According to r2SCAN meta-GGA, Mg2V3N5 (space group P-1) has a calculated VBM–CBM gap of 0.1 eV.

According to r2SCAN meta-GGA, NaBa2VO6 (space group #140) has an atomic volume of 16 Å3/atom.

According to r²SCAN+rVV10, Ga2HgTe4 (space group #121) has an energy per unit area required to peel a layer from the bulk of 20.5 meV/Å².

According to r²SCAN+rVV10, PtK2F6 (space group #164) has a net magnetization of 0.0 μB per atom.

At the r²SCAN+U level, MoVLiO6 (space group #3) shows a net magnetization of 0.0 μB per atom.

According to r2SCAN meta-GGA, Mg3PoS2 (space group Cmc21) has a net magnetization of 0.0 μB per atom.

According to r2SCAN meta-GGA, FeMo2B2 (space group #55) has a net magnetization of 0.0 μB per atom.

According to r²SCAN+rVV10, CsMn2SbS (space group I4mm) has a highest magnetic moment on any atom of 3.96 μB, a magnetization of 0.00 T and an E(lowest non-FM order) − E(FM) of -402 meV per magnetic atom.

According to DFT (PBE), In4PtLi (space group #97) has a calculated VBM–CBM gap of 0.0 eV.

At the DFT (PBE) level, LiLaSbAs (space group P4/nmm) shows an atomic volume of 24 Å3/atom.

According to DFT (PBE), GdNaO2 (space group #141) has an atomic volume of 15 Å3/atom. Measurements on it find a volume of 14.28 Å³/atom (diffraction).

According to r2SCAN meta-GGA, Hg2Ca (space group #191) has an E_form of -0.5 eV atom⁻¹. Experiment gives Hg2Ca (phase not stated) a formation enthalpy of -169 kJ/mol (298 K, Knudsen effusion mass spectrometry).

According to DFT (PBE), Ta2B (space group #63) has a mass density of 15.04 g/cc, a cohesive energy per atom of 8.06 eV atom⁻¹ and a total density of states (TDOS) at EF of 0.48 per eV per atom. Measurements on Ta2B (I4/mcm) find a density of 15.24 g/cm³ (X-ray density).

At the r2SCAN meta-GGA level, TlLiSe2 (space group #122) shows an atomic volume of 27 Å3/atom.

According to HSE06 hybrid DFT, SnBiAgSe3 (space group #156) has a calculated min. direct gap of 0.64 eV.

At the r2SCAN meta-GGA level, SmNdO3 (space group #8) shows an E_form of -3.7 eV atom⁻¹.

At the r²SCAN+rVV10 level, CoCs4Te2I2 (space group #71) shows an E_form of -1.2 eV atom⁻¹.

At the HSE06+D3 level, SrIF (space group #129) shows an E_form of -3.1 eV atom⁻¹.

At the r²SCAN+rVV10 level, PbSrLi2 (space group #225) shows an E_form of -0.5 eV atom⁻¹.

According to HSEsol, Mg2PoTe (space group #122) has an E_form of -0.9 eV atom⁻¹.

According to r2SCAN meta-GGA, AlNi2Ce2 (space group #127) has a net magnetization of 0.0 μB per atom.

At the DFT (PBE) level, CoSnF6 (space group R-3) shows a net magnetization of 0.0 μB per atom.

According to r²SCAN+rVV10, CdNaCl3 (space group #148) has a net magnetization of 0.0 μB per atom.

At the r2SCAN meta-GGA level, LiSr3NbO6 (space group R-3c) shows a net magnetization of 0.0 μB per atom.

According to HSE06 hybrid DFT, TaCuNa2Se4 (space group #28) has a calculated VBM–CBM gap of 3.0 eV.

According to r²SCAN+U, KNiCl3 (space group P63/mmc) has a highest magnetic moment on any atom of 1.67 μB, a magnetization of 0.00 T and an E(lowest non-FM order) − E(FM) of -7 meV per magnetic atom.

At the r2SCAN meta-GGA level, Pt7Ir2B (space group #160) shows an E_form of -0.1 eV atom⁻¹.

According to DFT (PBE), AgLaSi (space group #109) has a mass density of 6.35 g/cc, an energy above the convex hull of competing phases of 47 meV atom⁻¹, a cohesive energy per atom of 4.30 eV atom⁻¹ and a total density of states (TDOS) at EF of 0.85 per eV per atom.

At the r²SCAN+U level, KMnCO3F (space group #188) shows an E_form of -2.2 eV atom⁻¹.

At the HSE06 hybrid DFT level, CdLu8Sr3O16 (space group #6) shows a net magnetization of 0.0 μB per atom.

According to r²SCAN+U, FeLi2SiO4 (space group #13) has a highest magnetic moment on any atom of 3.40 μB, a magnetization of 0.00 T and an E(lowest non-FM order) − E(FM) of -37 meV per magnetic atom.

At the r2SCAN meta-GGA level, BaBi2SnS5 (space group Cmcm) shows a net magnetization of 0.0 μB per atom.